Task: estimate the r2SCAN+rVV10 result for Li2PdBr6 in P-31m.
Answer: εs 6.9

Q: What does r²SCAN give for Ba5O4(O2) in Cm?
A: The εs is 30.6.

Q: What does HSE06 give for magnesium orthotellurate in R-3?
A: The εs is 8.8.

Experiment gives GeS (Pnma) a static permittivity of 25.1 (along c).
Q: What does r²SCAN give for germanium(II) sulfide in P63mc?
A: The εs is 7.7.

Q: What does r²SCAN give for ScAlO3 in R3c?
A: The εs is 14.9.

Q: What does HSE06 give for Y2O2(O2) in C2/m?
A: The εs is 11.2.

Task: estimate the r²SCAN result for VReO6 in R3.
Answer: εs 29.2

Measurements on Cs2Pd3S4 (C2/m) find a static permittivity of 8 (approximate value).
Task: estimate the r2SCAN+rVV10 result for Cs2Pd3S4 in Fmmm.
Answer: εs 8.6

Q: What does r2SCAN+D4 give for holmium oxide chloride in P4/nmm?
A: The εs is 15.1.

Q: What does HSE06+D3 give for antimony telluride iodide in R3m?
A: The εs is 30.3.

Q: What does r2SCAN+D4 give for tantalum dioxide bromide in Cmcm?
A: The εs is 49.1.

Experiment gives NaVO3 (C2/c) a static permittivity of 17 (single crystal, along c).
Q: What does r²SCAN give for alpha-NaVO3 in C2/c?
A: The εs is 6.6.

Task: estimate the r²SCAN result for ordered Ta0.5Nb0.5BO4 in I-4m2.
Answer: εs 15.5

Task: estimate the r²SCAN result for Na2ThF6 in P321.
Answer: εs 14.2

Q: What does r²SCAN give for Y3ScO6 in Ia-3?
A: The εs is 14.5.

Q: What does r2SCAN+rVV10 give for MgBe2Cl6 in C2?
A: The εs is 4.8.